trigonal GaInPSb in #156 | LDA | formation energy per atom: -0.06 eV/atom
MoTe2, sheet, two layers, turned 180°, Te over Te | HSE06@PBE (remark: doubtful: the step to a band edge, which was taken from another method's bands, may not hold here) | IP: 4.98 eV
Al1 Ga1 In2 Sb4 in Pm, No. 6, superlattice, 1/1 stacking | r²SCAN | theoretical density: 5.252 g/cm³ | average nearest-neighbor distance: 2.708 Å | length of lattice vector a: 7.779 Å | b-axis lattice constant: 4.497 Å | c-axis length: 7.789 Å | β (conventional cell): 109.3 degrees
tetragonal AlInMnNi in #99, superlattice with a 1 + 1 repeat | PBE+D2 (remark: doubtful: it includes the strain energy of another functional's geometry) | formation energy per atom: -0.12 eV/atom
Li2AgSb in F-43m | PBEsol | computed band-gap energy: 0.26 eV
monoclinic NbS$_{2}$Se$_{2}$W in #6, superlattice with a 1 + 1 repeat | GFN1-xTB (tight binding) | computed band-gap energy: 0.00 eV
AuNiPdIn in P3m1 | PBEsol | theoretical density: 12.51 g/cm³ | average nearest-neighbor distance: 2.644 Å | length of lattice vector a: 2.925 Å | c-axis length: 8.543 Å | average bond length from In to its 3 closest atoms: 2.590 Å
trigonal Cr$_{2}$N$_{6}$NbTi$_{2}$V in #156, superlattice with a 1 + 1 repeat | PET-OMat-S (machine-learned potential) | isotropic shear modulus μ (Hill approximation): 122.3 GPa | polycrystalline Young's modulus (Hill): 316.4 GPa | Γ-point frequency of the computational cell's topmost phonon branch: 587.8 1/cm | ν$_{VRH}$: 0.293 | polycrystalline longitudinal sound velocity: 8.163 km s⁻¹ | S-wave velocity of the polycrystalline material: 4.416 km s⁻¹
monoclinic AlAsGaSb in #7, superlattice with a 2 + 2 repeat | PBE | theoretical density: 4.555 g/cm³ | average nearest-neighbor distance: 2.536 Å | length of lattice vector a: 7.310 Å | b-axis lattice constant: 8.480 Å | c-axis length: 7.311 Å | β (conventional cell): 109.3 degrees
ScSbTe3, sheet | LDA (remark: doubtful) | IP: 4.59 eV
tetragonal Pb$_{2}$SSe$_{2}$Sn$_{2}$Te in #123, superlattice with a 1 + 1 repeat | PBEsol | atomic volume: 28.1 Å3/atom
Na2Bi2S3Se in Imm2 | PBE | formation energy per atom: -0.71 eV/atom
orthorhombic BaLi$_{2}$Si in #59 | PBE | atomic volume: 24.8 Å3/atom; vs experiment: volume = 25.00 Å³/atom (diffraction)
orthorhombic ordered TaAs$_{0.5}$P$_{0.5}$ in #44 | PBEsol | electronic DOS in a window of about ±0.4 eV centered on the Fermi energy: 0.195 states/eV per atom
MnCo3 in Pmm2 | PBE (remark: doubtful) | theoretical density: 9.028 g/cm³ | average nearest-neighbor distance: 2.443 Å | length of lattice vector a: 2.483 Å | b-axis lattice constant: 3.970 Å | c-axis length: 4.323 Å | average bond length from Mn to its 12 closest atoms: 2.471 Å
InS, sheet, two layers, turned 180°, S over S | PBEsol+D3 | computed minimum direct band gap: 1.464 eV